Calculated properties

With MS2, we obtain for a neutral Ta vacancy defect (site 2 of 2) in Ta$_2$AgLiO$_6$ in R3, #146 (40-atom cell, from the pure elements) (remark: doubtful: it includes the strain energy of another functional's geometry) a formation energy of 12.8 eV.

Calculations on a neutral interstitial N atom in InLi in Pm$\bar{3}$m, #221 (32-atom cell) with SCAN yield a density of states within about 0.4 eV of the Fermi level of 0.283 states/eV per atom.

Calculations on TaHfN$_2$(11$\bar{2}$0) surface in P$\bar{6}$m2, #187 (6.0 Å film) with LDA yield a surface energy of 2.9 J/m².

Calculations on the (110) surface of Na4H3F in P4/mmm (9.5 Å film) with HSE06@PBE yield an ionization energy of 5.0 eV.

Calculations on the (100) surface of Zr6CN5 in C2/m (4.9 Å film) with PBE yield a mean distance to the nearest neighbour of 2.234 Å, a distance between the film's outermost nuclei of 3.121 Å and a shortest distance between two atoms of 2.207 Å.

Calculations on a neutral O vacancy defect (5-fold site) in CdLi$_2$SiO$_4$ in C2/m, #12 (under -2.4% of biaxial strain in the (001) plane (on the ordered crystal's own axes), 24-atom cell, from the pure elements) with PBE+D3(BJ) yield a formation energy of 5.3 eV.

Calculations on PtK$_2$C$_2$(11$\bar{2}$0) surface in P$\bar{3}$m1, #164 (10.4 Å film) with HSE06@PBE yield a computed smallest direct gap of 1.450 eV.

Calculations on a neutral W vacancy in Nb2WCN2 in Amm2 (30-atom cell, from the pure elements) with PBEsol yield a formation energy of 2.0 eV.

With r2SCAN+rVV10, we obtain for diamond-cubic germanium a volume of 23 Å³ per atom. Experimentally, it has a volume of 22.64 Å³/atom (298 K, diffraction).

Calculations on InSc$_3$GaYN$_6$ in Cm, #8 with PBEsol yield a volume of 12 Å³ per atom.

Calculations on zinc oxide in F$\bar{4}$3m, #216 with PBE yield a volume of 12 Å³ per atom. In experiments on ZnO (P63mc), the volume is 11.90 Å³/atom (293 K, diffraction).

Calculations on a sheet of carbon in Fmmm, #69 (3 layers) with rev-vdW-DF2 yield a work function of 4.5 eV. Experimentally, C (monolayer graphene, P63/mmc) has a work function of 4.62 eV (monolayer, photoemission low kinetic energy cutoff).